DFT results

A neutral Mg-on-Rh antisite in MgZrRhIn (F-43m) (32-atom cell, from the pure elements) was studied in SCAN+rVV10 (remark: doubtful: it includes the strain energy of another functional's geometry), where its energy of formation equals 3.7 eV.
Ti6Co5Ir (Immm, #71) was studied in r2SCAN, where its formation energy per atom equals -0.5 eV per atom.
A neutral Pd-on-Co antisite in CoPdNiSi6 (P3m1) (36-atom cell) was studied in r2SCAN, where its density of states N(E) averaged over approximately EF ± 0.4 eV equals 0.207 states/eV per atom.
Within r2SCAN+SOC, RhPt5 (P4/mmm, #123) is found to have a density of states N(E) averaged over approximately EF ± 0.4 eV of 1.407 states/eV per atom.
CaMgYZn (F-43m, #216) was studied in r2SCAN, where its lattice parameter a equals 7.457 Å, its calculated density equals 3.503 g/cm^3, its mean nearest-neighbor separation equals 3.229 Å and its closest atom–atom distance equals 3.229 Å.
Within r2SCAN, SrSn2Te3 (Pmc21) is found to have a formation energy per atom of -0.8 eV per atom.
Within r2SCAN, P_N (next to 4 Hf and 2 Zr) in Hf2Zr2NbN5 (I4mm, #107) (1-in-25 replacement) is found to have a density of states N(E) averaged over approximately EF ± 0.4 eV of 0.306 states/eV per atom.
CoPd8 (I4/mmm) was studied in PBEsol+DMFT, where its long-time d-shell moment in the paramagnet (maximum over sites) equals 1.930 μ_B and its largest instantaneous d-shell magnetic moment equals 2.022 μ_B.
WTa6 (C2/m, #12) was studied in r2SCAN, where its calculated density equals 16.98 g/cm^3, its mean nearest-neighbor separation equals 2.817 Å, its lattice parameter a equals 18.86 Å, its b lattice parameter equals 4.632 Å, its unit-cell parameter c equals 2.858 Å and its lattice angle β of the conventional cell equals 95.94 °.
Pt5Ag6 (C2/m) was studied in r2SCAN, where its density of states N(E) averaged over approximately EF ± 0.4 eV equals 0.469 states/eV per atom.
Ti substituting for Fe in AgFeS2O8 (C2/m) (1 in 4) was studied in PBEsol (remark: not the ground state), where its total spin moment per cell equals 14 μ_B and its largest local spin magnetic moment μ_spin equals 3.790 μ_B.
Within r2SCAN, Ti substituting for Ta (site 3 of 3) in HfTa5C6 (C2/m) (1 in 15) is found to have a substitution energy E_sub of -0.9 eV.
Hg substituting for Zn (site 4 of 4) in MgZn2O3 (Pm) (1 in 16) was studied in HSE06, where its calculated width of the largest electronic gap close to EF equals 2.717 eV and its calculated energy separation between the highest filled and lowest empty states equals 2.717 eV. Experiment gives MgZn2O3 (alloy, P63mc) a band gap of 3.99 eV (film, optical transmission).
B_N (next to 6 W) in W2MoN3 (P-6m2, #187) (1-in-12 replacement) was studied in AM05, where its density of states N(E) averaged over approximately EF ± 0.4 eV equals 0.470 states/eV per atom.
Within AM05, B5N2P2As (I-4m2, #119) is found to have a calculated energy separation between the highest filled and lowest empty states of 0.200 eV.
ordered Sn0.2Ge0.8 (I41/a, #88) was studied in LDA, where its calculated band gap Eg equals 0.0 eV.
Within r2SCAN, neutral V_Zn in Ca2RhZn3 (R-3m, #166) (24-atom cell, chemical potentials of the pure elements) is found to have an energy of formation of 1.3 eV.
In substituting for Tl in Li5Tl2 (R-3m) (1 in 8) was studied in r2SCAN, where its substitution energy E_sub equals -0.2 eV.
Neutral Si_Ti in ordered Hf0.5Ti0.5Si2 (Pmma, #51) (supercell of 48 atoms) was studied in r2SCAN, where its mean outward relaxation of the nearest neighbours around the defect equals 0.008 Å and its largest displacement of a host atom equals 0.075 Å.
Within PBEsol, Cu3In (P63/mmc, #194) is found to have a calculated band gap Eg of 0.0 eV.
The (001) surface of Ta2WGe3Si3 (C2, #5) (d_slab = 13.2 Å) was studied in r2SCAN+D3(BJ), where its specific surface energy equals 2.4 J m-2.
Bi_W (site 2 of 2) in NbW2SnS8 (P3m1, #156) (1-in-6 replacement) was studied in rev-vdW-DF2, where its density of states N(E) averaged over approximately EF ± 0.4 eV equals 0.338 states/eV per atom.
Within SevenNet-0 (machine-learned potential), RuRh3 (P4/mmm, #123) is found to have a K0 of 253 GPa.
Within r2SCAN, the (010) surface of ordered Ba0.5Sr0.5Ge (Pmc21, #26) (d_slab = 12.5 Å) is found to have a density of states N(E) averaged over approximately EF ± 0.2 eV of 0.654 states/eV per atom.
Pd_Ni in YNi4Zn8 (C2/m, #12) (1-in-8 replacement) was studied in r2SCAN+rVV10, where its substitution energy E_sub equals -0.4 eV.
The (110) surface of Ti3Fe2Ga (P4/mmm) (4.1 Å film) was studied in SevenNet-0 (machine-learned potential), where its specific surface energy equals 1.7 J m-2.
Within PBEsol, neutral V_C in Zr4InC2Se (P-6m2, #187) (supercell of 32 atoms) is found to have a density of states N(E) averaged over approximately EF ± 0.4 eV of 0.377 states/eV per atom.
The (001) surface of Sr2FeO3 (Immm) (12.4 Å film) was studied in MVS, where its net magnetization equals 0.7 Bohr magnetons per atom.
Within r2SCAN+D3(BJ), Ba2Pt3 (Cmce, #64) is found to have a formation energy per atom of -0.9 eV per atom.
Within r2SCAN+rVV10+SOC, the (11-20) surface of Sc2SbS (R-3m, #166) (d_slab = 9.5 Å) (remark: doubtful: it includes the strain energy of another functional's geometry) is found to have a specific surface energy of 1.1 J m-2.
Within r2SCAN, the (11-20) surface of Ti4AlSiC2 (P-6m2, #187) (d_slab = 6.1 Å) is found to have a specific surface energy of 2.5 J m-2.
A neutral Al vacancy (site 1 of 2) in MnFeRh4Al2 (P4/mmm) (32-atom cell) was studied in PBEsol, where its mean outward relaxation of the nearest neighbours around the defect equals -0.029 Å and its largest displacement of a host atom equals 0.033 Å.